Computed values

CoPt<sub>2</sub>Ni (Pmm2), (110) slab, d<sub>slab</sub> = 8.6 Å / r2SCAN+rVV10 (remark: doubtful: it includes the strain energy of another functional's geometry) / E<sub>surf</sub> 2.13 J m⁻²
Ta<sub>2</sub>W (I4/mmm) / r2SCAN+SOC / atomic volume 17.2 Å³ per atom
Li4Ba2SrCaBi4 (C2/m) / hybrid DFT (HSE06) / formation energy per atom -0.97 eV per atom
Hf<sub>2</sub>Ni<sub>2</sub>GaBi (I-42d) / DFT (r2SCAN) / calculated VBM–CBM gap 0.47 eV
L12 Fe<sub>3</sub>Ga (Pm-3m), In<sub>Ga</sub> center, 1 out of 8 / MACE-MPA-0 (machine-learned potential) / energy of substitution 1.29 eV
Ir<sub>3</sub>Rh<sub>3</sub>Pt (R-3) / hybrid DFT (HSE06) / density of states within about 0.4 eV of the Fermi energy 0.830 states/eV per atom
In<sub>3</sub>Ga<sub>5</sub>Se<sub>4</sub>S<sub>4</sub> (P1), Sb<sub>S</sub> center (site 2 of 4), 1 out of 8 / r2SCAN+D3(BJ) / energy of substitution 2.43 eV
IrPt<sub>4</sub>Ni<sub>5</sub> (P4/mmm), (110) slab, d<sub>slab</sub> = 7.6 Å / DFT (PBEsol) / density of states within about 0.2 eV of the Fermi energy 1.710 states/eV per atom / degree of spin polarisation around E<sub>F</sub> -27.89 % / largest atomic spin magnetic moment 0.750 Bohr magnetons
Sr<sub>2</sub>LaCoMnO<sub>7</sub> (I4mm), neutral V<sub>Sr</sub> center (9-fold site), 48 atoms per supercell / DFT (r2SCAN) (remark: doubtful: the cell isn't fully relaxed) / density of states within about 0.4 eV of the Fermi energy 0.130 states/eV per atom / degree of spin polarisation around E<sub>F</sub> -29.39 % / net spin magnetic moment per cell 22 Bohr magnetons / largest atomic spin magnetic moment 2.790 Bohr magnetons
HfZrCSi (P4/mmm) / SevenNet-0 (machine-learned potential) (remark: without LO-TO splitting) / highest Γ-point phonon frequency 462 cm-1
A15 Mo<sub>3</sub>Al (Pm-3n), W<sub>Al</sub> center, 1 out of 8 / hybrid DFT (HSE06) / density of states within about 0.4 eV of the Fermi energy 0.396 states/eV per atom
Cu<sub>3</sub>AgSi<sub>2</sub>S<sub>2</sub>Se<sub>4</sub> (P1) / r2SCAN0 / calculated VBM–CBM gap 2.86 eV
Ca<sub>2</sub>GeS<sub>4</sub> (Ama2), Sn<sub>Ge</sub> center, 1 out of 4 / DFT (r2SCAN) / lattice parameter a 9.602 Å / unit-cell edge length b 9.974 Å / c 6.915 Å / average distance from the dopant site to its 4 nearest neighbors 2.388 Å / ΔV<sub>atom</sub>/V<sub>atom</sub> 1.652 %
Ga4Al3Sb7 (P1), Zn substituting for Al (site 1 of 2), 1 in 6 / hybrid DFT (HSE06) (remark: doubtful) / energy of substitution 0.71 eV
SrBe<sub>2</sub>PAs (I4mm) / GLLB-SC / hole effective mass m<sub>h</sub>* harmonically averaged over directions 0.291 m0
BaSrYTaO6 (I-4) / DFT (PBEsol) (remark: doubtful) / hole effective mass m<sub>h</sub>* harmonically averaged over directions 3.533 m0
Bi<sub>3</sub>SbSe<sub>6</sub> (P2<sub>1</sub>/m), (010) slab, d<sub>slab</sub> = 6.1 Å / HSE12s (remark: doubtful: the cells may differ in a second way, such as a distortion that only some of them made, so their differences needn't come from the stated change) / calculated VBM–CBM gap 1.56 eV
Mg<sub>2</sub>Ac<sub>4</sub>Ni<sub>2</sub>O<sub>11</sub>N (P4/mmm), dopant pair: middle / r2SCAN+rVV10 / net spin magnetic moment per cell 2 Bohr magnetons / largest atomic spin magnetic moment 0.591 Bohr magnetons
Cs<sub>2</sub>BaCd<sub>2</sub>O<sub>4</sub> (C2/m), (010) slab, d<sub>slab</sub> = 4.0 Å / DFT (r2SCAN) / E<sub>surf</sub> 0.38 J m⁻²
SmOF (Pnma), (100) surface, 6.1 Å film / PET-OMat-S (machine-learned potential) / E<sub>surf</sub> 1.05 J m⁻²
SrPS<sub>4</sub> (P-1) / HSE12 / calculated minimum direct band gap 3.915 eV / hole effective mass m<sub>h</sub>* harmonically averaged over directions 1.079 m0
InAl<sub>4</sub>P<sub>5</sub> (I-4), (100) slab, d<sub>slab</sub> = 8.8 Å / HISS / VBM depth below vacuum 6.30 eV
LaTl<sub>5</sub>S<sub>4</sub> (P-1), neutral V<sub>S</sub> center (next to 2 La and 4 Tl), 30 atoms per supercell, pure elements as reference / DFT (r2SCAN) / E<sub>form</sub> 3.32 eV
Ge<sub>2</sub>Te<sub>3</sub> (R-3m), nanosheet, 1-layer-thick film / DFT (LDA) / cleaving energy 0.37 J m⁻²
SrCaCu<sub>2</sub>As<sub>2</sub> (P-3m1), Te<sub>As</sub> center, 1 out of 8 / hybrid DFT (HSE06) / calculated maximum gap around the Fermi energy 0.468 eV / calculated occupied-unoccupied gap 0.000 eV
Cs<sub>2</sub>IrClBr<sub>5</sub> (I4mm), Fe<sub>Ir</sub> center, 1 out of 4 / hybrid DFT (HSE06) (remark: doubtful) / net spin magnetic moment per cell 5.701 Bohr magnetons / largest atomic spin magnetic moment 3.940 Bohr magnetons
SrTiN<sub>2</sub> (P4/nmm), (100) slab, d<sub>slab</sub> = 17.3 Å / HSE12+SOC / calculated VBM–CBM gap 2.65 eV [experimental value: bulk SrTiN2 (P4/nmm): band gap 1.63 eV (polycrystal, optical absorption edge)]
YPdAs<sub>2</sub> (C2/m) / HSEsol / density of states within about 0.4 eV of the Fermi energy 0.506 states/eV per atom
Au<sub>8</sub>InSn<sub>2</sub> (C2/m) / DFT (PBEsol) / minimum distance between any two atoms 2.859 Å
Ba<sub>2</sub>La<sub>2</sub>SbAs (Cmcm) / vdW-DF3-opt2 / density of states within about 0.4 eV of the Fermi energy 1.052 states/eV per atom
cesium ozonide (P2<sub>1</sub>/c), (001) slab, d<sub>slab</sub> = 7.7 Å / hybrid DFT (HSE06) / VBM depth below vacuum 4.59 eV
NaMoCl<sub>6</sub> (R-3), neutral V<sub>Na</sub> center, 32 atoms per supercell, pure elements as reference / DFT (r2SCAN) / E<sub>form</sub> 3.48 eV